DFT results

Task: estimate the HSE06@PBE result for the (100) surface of InGaAl2N4 (I-4) (9.2 Å film).
Answer: calculated VBM–CBM gap 1.37 eV

Q: What does LDA give for Ge2SSe (P21/m, no. 11)?
A: The calculated VBM–CBM gap is 0.85 eV.
In the lab, Ge2SSe (alloy, Pnma) shows a band gap of 1.38 eV (polarised absorption and photoreflectance).

Task: estimate the HSE result for the (0001) Te surface (P3121, no. 152) (8.0 Å slab).
Answer: calculated VBM–CBM gap 0.00 eV
As measured, bulk Te (P3221) has a band gap of 0.33 eV.

Q: What does optB88-vdW give for Br2HfN2Ti (P21/m, no. 11)?
A: The calculated VBM–CBM gap is 1.22 eV.